Simulation summary

According to HSE06, MgSn2O5 [#63] has a calculated E_g^dir of 3.84 eV, a density of 5.49 g cm⁻³ and a decomposition energy ΔE_d (compound minus competing phases) of 46 meV atom⁻¹.
At the HSEsol level, calcite-type ZnCO3 shows a calculated E_g^dir of 6.84 eV, a density of 4.56 g cm⁻³ and a decomposition energy ΔE_d (compound minus competing phases) of -150 meV atom⁻¹. Measurements on ZnCO3 (R-3c) find a density of 4.35 g/cm³ (smithsonite).
At the HSE06 level, InAlTe2 [#140] shows a calculated E_g^dir of 0.26 eV and a calculated band-gap energy (incl. SOC) of 0.18 eV.
At the HSE06 level, CuAu-ordered InGaP2 [P-4m2] shows a calculated E_g^dir of 1.75 eV, a density of 4.46 g cm⁻³ and a decomposition energy ΔE_d (compound minus competing phases) of 28 meV atom⁻¹. Experiment gives Ga0.5In0.5P (alloy, F-43m) a band gap of 1.9 eV (298 K, direct, random alloy (disordered Ga/In)).
According to HSE06, Cu2MgSiTe3S [#8] has a calculated E_g^dir of 1.75 eV and a calculated band-gap energy (incl. SOC) of 1.60 eV.
At the HSE06 level, Ag2CdGeS4 [#7] shows a calculated E_g^dir of 2.05 eV and a density of 4.70 g cm⁻³. When Ag2CdGeS4 (orthorhombic) is measured, the density is 4.8334 g/cm³ (calculated from X-ray cell). When Ag2CdGeS4 (orthorhombic, Pna2_1, Pna21) is measured, the band gap is 2.32 eV.
According to HSE06, Ca2Te3O8 [C2/c] has a calculated E_g^dir of 4.94 eV and a calculated band-gap energy (incl. SOC) of 4.92 eV.
According to HSE06, AgMg2GaSe4 [#121] has a calculated E_g^dir of 2.48 eV, a calculated band-gap energy (incl. SOC) of 2.39 eV, a density of 4.37 g cm⁻³ and a decomposition energy ΔE_d (compound minus competing phases) of 3 meV atom⁻¹.
According to HSE06, MgCdZn2S4 [#121] has a calculated E_g^dir of 3.26 eV and a calculated band-gap energy (incl. SOC) of 3.24 eV.
At the r²SCAN level, CuMnO3 [#2] shows a calculated E_g^dir of 0.35 eV.
At the HSE06 level, RbDyZnTe3 [#63] (remark: 4f levels left out) shows a calculated E_g^dir of 2.12 eV and a calculated band-gap energy (incl. SOC) of 1.89 eV.
At the HSE06 level, Ba3SrTa2O9 [P63/mmc] shows a calculated E_g^dir of 5.55 eV, a density of 6.69 g cm⁻³ and a decomposition energy ΔE_d (compound minus competing phases) of 18 meV atom⁻¹.
At the HSE06 level, Ra2Y2O5 [#55] shows a calculated E_g^dir of 4.40 eV and a calculated band-gap energy (incl. SOC) of 4.06 eV.
At the HSE06 level, Ca3SbAs [#59] shows a calculated E_g^dir of 1.24 eV and a calculated band-gap energy (incl. SOC) of 1.19 eV.
At the HSE06 level, InGaS3 [#169] shows a calculated E_g^dir of 3.21 eV. In experiments on InGaS3 (P61), the band gap is 2.73 eV (imaging spectroscopic ellipsometry).
According to HSE06, AlTaO4 [I41md] has a calculated E_g^dir of 4.31 eV.